DFT results

Q: What does optB88-vdW give for AgAuC$_{6}$CuNa$_{3}$ in No. 8?
A: The hole effective mass m$_{h}$* harmonically averaged over directions is 1.211 m0 and the ΔH$_{mix}$ relative to Na$_{3}$Ag$_{2}$AuC$_{6}$ (C2/m) and Na$_{3}$Cu$_{2}$AuC$_{6}$ (C2/m) is 0.694 meV/atom.

Q: What does HISS+SOC give for WH in P63/mmc (-4.5% biaxial strain in the (0001) plane, other dimensions held) (remark: without LO-TO splitting)?
A: The maximum zone-center phonon frequency (no LO-TO splitting) is 1243 cm^-1.

Q: What does ωB97X give for MgMn$_{2}$O$_{8}$ in No. 164?
A: The calculated band gap is 7.7 eV.

Q: What does HSE12 give for CuS$_{2}$Y in No. 8?
A: The cell volume per atom is 21 Å³/atom.
Experimentally, CuS2Y (Pnma) has a volume of 21.06 Å³/atom (diffraction).

Q: What does r2SCAN meta-GGA give for Bi$_{6}$Cd$_{4}$O$_{13}$ in No. 38 (on the lattice of Ca4Bi6O13)?
A: The ε$_{s}$ is 28.

Q: What does MACE-MPA-0 (machine-learned potential) give for CuInSn$_{2}$ in No. 123?
A: The lowest ω$_{opt}$(Γ) (< 0 if imaginary) is -62.70 cm^-1.

Task: estimate the r²SCAN+SOC result for C$_{3}$GeSi$_{3}$Sn$_{5}$ in No. 8 (+1% biaxial strain in the (010) plane).
Answer: density of states N(E) averaged over approximately E$_{F}$ ± 0.4 eV 0.094 states/eV per atom

Q: What does SevenNet-0 (machine-learned potential) give for Mo$_{3}$RuW$_{2}$ in No. 123?
A: The lowest ω$_{opt}$(Γ) (< 0 if imaginary) is 56.41 cm^-1.

Q: What does DFT (PBEsol) give for CaMg3C6 in Pm?
A: The mean clamped-ion dielectric constant is 5.920 and the long-wavelength refractive index n$_{∞}$ averaged over polarisation directions is 2.433.

Task: estimate the PET-OMat-S (machine-learned potential) result for Nb2Pt in I4/mcm.
Answer: Voigt–Reuss–Hill shear modulus 66.25 GPa, Hill-averaged Young's modulus 179.5 GPa, elastic stiffness constant C$_{11}$ 299.0 GPa, elastic stiffness constant C$_{12}$ 197.5 GPa, elastic stiffness constant C$_{13}$ 108.2 GPa and elastic stiffness constant C$_{33}$ 426.4 GPa

Q: What does optB88-vdW give for FeMn$_{2}$Pt$_{9}$ in No. 164 (remark: doubtful: it includes the strain energy of another functional's geometry)?
A: The E$_{f}$ is -0.3 eV atom⁻¹.

Task: estimate the r2SCAN meta-GGA result for N$_{4}$TaZr$_{3}$ in No. 25.
Answer: a 3.126 Å, unit-cell edge length b 5.488 Å, c lattice constant 5.424 Å, theoretical density 9.114 g cm⁻³ and average nearest-neighbor distance 2.243 Å